DFT results

Ga5AlN6 (space group P3m1), -3.6% biaxial strain in the (10-10) plane
functional: r²SCAN
atomic volume: 10.7 Å³ per atom

high quartz (SiO2), -2% [11-20] uniaxial strain
functional: GGA-PBE
strain energy: 2.282 meV/atom
stress along the uniaxial loading direction (positive for tension): -2.443 GPa

In6P3As2Sb (space group P-4m2, #115), shear strain of +3% between the [100] and [001] directions
functional: GFN1-xTB (tight binding)
strain energy: -1.479 meV/atom
σ_shear: 0.308 GPa

NaSnP (space group P63mc, #186), +3% equibiaxial strain in (10-10), other strain components zero
functional: RPBE
computed band-gap energy: 0.55 eV
experimental value: unstrained NaSnP (P63mc): optical gap 0.95 eV (from a Tauc plot for an indirect gap, at an unstated temperature, by diffuse reflectance)

Cs4ZrGeCl12 (space group R-3m, #166)
functional: PET-OMat-S (machine-learned potential)
heat of formation: -1.91 eV per atom

HfTi3Si2Ge2 (space group Pm, #6)
functional: PET-OMAD-S (machine-learned potential)
heat of formation: -0.76 eV per atom

B2 ZnAg
functional: PET-MAD-S 1.6 (machine-learned potential)
heat of formation: -0.04 eV per atom
experimental value: formation enthalpy -13 kJ/mol

SnCuO2, sheet, -0.8% uniaxial strain along a shortest lattice vector
functional: GGA-PBEsol
remark: doubtful
work function Φ: 5.10 eV

NiRu2Co (space group P-6m2, #187)
functional: MACE-MPA-0 (machine-learned potential)
lowest optical phonon frequency at Γ (imaginary shown as negative): 106.6 cm⁻¹

ordered Mg0.4Zn0.6O (space group Cm, #8), -1.5% biaxial strain parallel to (001)
functional: r²SCAN
strain energy: 2.538 meV/atom
average in-plane stress (tensile positive): -2.224 GPa

WMoSeSTe2 (space group P3m1, #156), +1.6% [11-20] uniaxial strain
functional: GLLB-SC
orientationally averaged effective hole mass (harmonic average): 1.041 m0

AuSbS2 (space group R3m, #160)
functional: r²SCAN
computed band-gap energy: 0.24 eV

TiSi2O6 (space group C2, #5), -1.6% biaxial strain parallel to (001)
functional: GGA-PBEsol
strain energy: 1.850 meV/atom
average in-plane stress (tensile positive): -0.888 GPa

Cd2PbO4 (space group Pbam, #55)
functional: GGA-PBEsol
atomic volume: 13.4 Å³ per atom

AgO4I (space group I-42m), +1% biaxial strain in the (001) plane
functional: PBE+D3(BJ)
a-axis length: 5.262 Å
cell length c: 7.027 Å
density ρ: 5.100 g/cm^3
average nearest-neighbor distance: 1.917 Å
d_min(I–first shell): 1.808 Å
maximum first-shell I–neighbour separation r_max: 1.808 Å
experimental value: unstrained AgO4I (I41/a): density 5.57 g/cm³

CdFeBr4, 2D sheet, constrained to the MnFeBr4 lattice
functional: GGA-PBEsol
average nearest-neighbor distance: 2.605 Å
separation of the outermost nuclei along the surface normal: 3.176 Å
mean distance d_avg of the 6 nearest atoms from the Cd site: 2.721 Å

ordered Sn0.5Si0.5C (space group P3m1, #156), constrained to the PbSiC2 lattice
functional: GGA-PBE
orientationally averaged effective hole mass (harmonic average): 0.387 m0

NiWO4 (space group P2/c), no spin
functional: r²SCAN
E − E(FM start): 1341 meV per Ni atom

ordered CdSe0.25Te0.75 (space group P3m1, #156)
functional: WC
remark: doubtful: it includes the strain energy of another functional's geometry
heat of formation: -0.39 eV per atom

SnSi2O6 (space group C2, #5)
functional: SevenNet-l3i5 (machine-learned potential)
atomic volume: 14.8 Å³ per atom

Pt3PdSiGe3 (space group Pm, #6)
functional: GGA-PBE
remark: doubtful: it includes the strain energy of another functional's geometry
heat of formation: -0.50 eV per atom

L12 MnPt3 (space group Pm-3m, #221)
functional: GGA-PBE
intraband plasma frequency ω_p (isotropic average): 5.945 eV
⟨ρλ⟩ (orientational average): 7.737 10⁻¹⁶ Ω m²

Ti2TaNi3Ge3 (space group Amm2, #38)
functional: PET-OMat-S (machine-learned potential)
heat of formation: -0.54 eV per atom

ZrSiO4 (space group F-43m, #216), under 1.5 GPa pressure
functional: MACE-MPA-0 (machine-learned potential)
atomic volume: 23.8 Å³ per atom
experimental value: ZrSiO4 (I41/amd) at ambient pressure: volume 10.95 Å³/atom (diffraction)

Ba3Ti2SnO9 (space group Cmmm, #65), +0.75% biaxial strain parallel to (010)
functional: SevenNet-0 (machine-learned potential)
atomic volume: 13.8 Å³ per atom

Nb3TiO8 (space group Cmmm)
functional: optB88-vdW
computed band-gap energy: 0.00 eV

HCrO2 (space group Pm), -1.2% uniaxial strain along [001]
functional: SevenNet-l3i5 (machine-learned potential)
remark: doubtful
strain energy: 0.517 meV/atom
stress along the uniaxial loading direction (positive for tension): -1.513 GPa

InPbSi (space group P63/mmc, #194), under 0.5 GPa pressure
functional: GGA-PBE
density of states within about 0.2 eV of the Fermi energy: 0.456 states/eV per atom

SrHfBi2Sb4 (space group P4/mmm, #123), under 3 GPa pressure
functional: GGA-PBE
atomic volume: 27.4 Å³ per atom

Ba3Cr2TeO9 (space group P63mc, #186)
functional: r²SCAN
magnetization M: 0.00 μB per atom

hexagonal CdTe (space group P63mc, #186)
functional: r²SCAN
electron effective mass: 0.09 m0
experimental value: CdTe (F-43m): electron mass 0.098 m_e

Na2CaOF2 (space group P4/mmm, #123), +0.5% biaxial strain parallel to (001)
functional: GGA-PBEsol
strain component in the direction normal to (001): -0.169 %